Computed values

| crystal | space group | expt. | theory | result |
|---|---|---|---|---|
| Tl2U3WO12 | P-1 | - | hybrid DFT (HSE06) | computed min. direct gap 2.86 eV |
| BiCuW2O8 | P-1 | smallest direct gap = 1.97 eV (triclinic, powder, steady-state photoluminescence) | hybrid DFT (HSE06) | computed min. direct gap 2.44 eV; computed band gap with SOC 1.81 eV; computed minimum direct band gap with spin-orbit coupling 1.81 eV |
| TlAlV2O8 | C2/m | - | hybrid DFT (HSE06) | computed min. direct gap 3.70 eV; computed band gap with SOC 3.53 eV; computed minimum direct band gap with spin-orbit coupling 3.70 eV |
| Tl3Cr2O8 | R-3m | - | hybrid DFT (HSE06) | computed min. direct gap 0.91 eV; computed band gap with SOC 0.76 eV |